Computed values

We ran PET-MAD-S 1.6 (machine-learned potential) on δ-titanium dihydride (Fm-3m) and found that its volume per atom is 7.2 Å³ per atom. Measurements on it find a volume of 7.42 Å³/atom (diffraction).
We ran r2SCAN+D3(BJ) on Hf2Zr2Se7Te (Pm) (uniaxial strain ε = -0.75% along [100]) and found that its volume per atom is 26.0 Å³ per atom.
When AgInSTe (R3m) is calculated with PBEsol, the volume per atom is 28.6 Å³ per atom.
When Cu (Fm-3m) is calculated with r2SCAN, the volume per atom is 11.5 Å³ per atom. When it is measured, the volume is 11.81 Å³/atom (diffraction).
When SrSnS3 (Pm-3m) is calculated with HSE06, the volume per atom is 24.7 Å³ per atom.
We ran HSE06 on BaOsF6 (R-3) and found that its volume per atom is 15.1 Å³ per atom.
When Rb2KAg3Sb2 (R-3m) is calculated with PBEsol, the volume per atom is 32.0 Å³ per atom.
When Ti4Ni2Si3Ge (Amm2) is calculated with HSE06, the volume per atom is 13.9 Å³ per atom.